TiF [Fm-3m], P = 10 GPa
functional: DFT (LDA)
volume: 10.4 Å³ per atom

CuZr [Cm]
functional: DFT-PBEsol
volume: 16.9 Å³ per atom

Sc2GaAlS6 [R3]
functional: DFT-PBEsol
volume: 19.2 Å³ per atom

MgTiO3 [I4/mcm]
functional: rVV10
volume: 10.8 Å³ per atom
measured: MgTiO3 (R-3): volume 10.26 Å³/atom (diffraction)

In2GaPAs2 [P3m1], +3% uniaxial strain along [0001]
functional: DFT-PBE
volume: 27.3 Å³ per atom

Sn2GeO2 [I-4m2]
functional: PBE+D3(BJ)
volume: 19.7 Å³ per atom

SrAlSnH [P3m1]
functional: DFT (r2SCAN)
volume: 22.4 Å³ per atom

B20 OsSi
functional: DFT-PBEsol
volume: 13.3 Å³ per atom
measured: volume 13.22 Å³/atom (diffraction)